DFT results

compound	symmetry	case	functional	remark	result	experimental value
CaFeIrGe$_2$	I$\bar{4}$m2	-	PBEsol	-	mean atomic volume 16.9 Å3/atom	-
AgBC4N4	P-43m	-	HSE06	-	lattice parameter a 5.783 Å; volumetric mass density 1.913 g/cm³; mean distance to the closest neighbouring atom 1.306 Å; shortest B–neighbor distance in the first coordination shell 1.583 Å; distance from B to its farthest first-shell neighbor 1.583 Å	a = 5.732 Å (single crystal, single-crystal X-ray diffraction), density = 1.964 g/cm³ (cubic, X-ray density)
CdCN$_2$	R$\bar{3}$m	under biaxial strain of -2.4% in the (0001) plane	HSE06	-	lattice parameter a 3.492 Å; c lattice constant 14.74 Å; volumetric mass density 4.880 g/cm³; mean distance to the closest neighbouring atom 1.509 Å; shortest N–neighbor distance in the first coordination shell 1.224 Å; distance from N to its farthest first-shell neighbor 1.224 Å	unstrained CdCN2 (R-3m): a = 3.532, c = 14.555 Å (diffraction)
BaSr$_2$CaMg$_4$Co$_4$Sn$_8$	I4/mmm	-	MACE-MPA-0 (machine-learned potential)	without LO-TO splitting	top zone-centre optical mode 318 cm⁻¹	-